crystal & space group & case & method & remark & top zone-centre optical mode [cm-1] & observed \\
\hline
BaCdSi$_2$ & Amm2, no. 38 & - & PBEsol & without LO-TO splitting & 365 & - \\
Zr$_2$TiPdSi$_4$ & Pm, no. 6 & - & PET-MAD-S 1.6 (machine-learned potential) & without LO-TO splitting & 434 & - \\
SnPb4SSe4 & C2/m & - & PET-OMat-S (machine-learned potential) & without LO-TO splitting & 170 & - \\
PdTe$_2$ & - & two-dimensional structure & r2SCAN & without LO-TO splitting & 217 & - \\
L10 FePd & P4/mmm & at 2.5 GPa & PBEsol & without LO-TO splitting & 258 & - \\
cubic BN & - & +1.5% uniaxial strain parallel to [111] & GFN1-xTB (tight binding) & without LO-TO splitting & 1005 & unstrained BN (zinc blende, F-43m): highest zone-centre phonon = 1055 cm⁻¹ (UV Raman) \\
Ge$_3$Si$_{11}$ & R3m, no. 160 & - & PBEsol & without LO-TO splitting & 505 & - \\
SmYAu2Bi4 & P4mm & - & MACE-MPA-0 (machine-learned potential) & without LO-TO splitting & 115 & - \\